* LiBeBrCl₂ [Cmc2₁, orthorhombic]: DFT-PBE volume 24.0 Å³ per atom
* Ag2PdCl4 [P21/c]: hybrid DFT (HSE06) calculated least direct gap 2.09 eV
* Mg₃P₂ [C2/m, monoclinic]: DFT (r2SCAN) magnetic moment 0.00 μB per atom
* MnVF₆ [P-1, triclinic]: r2SCAN+U density 3.44 g/cm³, energy above competing phases -35 meV/atom
* La2Be2O5 [Ima2]: DFT (r2SCAN) calculated band gap 3.94 eV
* Fe3Ir [R-3m]: DFT (r2SCAN) magnetic moment 2.38 μB per atom
* TiNbMn₂Ga [I4mm, tetragonal]: DFT (r2SCAN) density 7.35 g/cm³, energy above competing phases 120 meV/atom, cohesive energy 4.25 eV/atom, states at Fermi level 0.38 per eV per atom
* ZnAl₃TiN₅ [R3m, rhombohedral]: hybrid DFT (HSE06) volume 10.4 Å³ per atom
* BaSrFe2O5 [C2]: r2SCAN+rVV10 volume 15.0 Å³ per atom
* Tl₂HgF₆ [R-3m, rhombohedral]: hybrid DFT (HSE06) calculated band gap 2.22 eV
* Cs2MnO3 [C2]: r2SCAN+U (remark: the magnetic order is undecided) magnetic moment 0.50 μB per atom
* NaDyS₂ [R-3m, rhombohedral]: hybrid DFT (HSE06) (remark: 4f levels left out) calculated band gap 3.09 eV
* beta-NaVO3 [Pnma]: DFT (r2SCAN) volume 13.7 Å³ per atom; vs experiment: volume 13.85 Å³/atom (diffraction)
* Mn₂O(SO₄) [I4₁/amd, tetragonal]: DFT (r2SCAN) formation energy -1.73 eV per atom
* Pb₃BeO₄ [P-3, trigonal]: hybrid DFT (HSE06) calculated least direct gap 3.57 eV, density 8.06 g/cm³, energy above competing phases 37 meV/atom
* CuSeO₄·H₂O [P-1, triclinic]: r2SCAN+rVV10 shear modulus 24 GPa, Young's modulus 62 GPa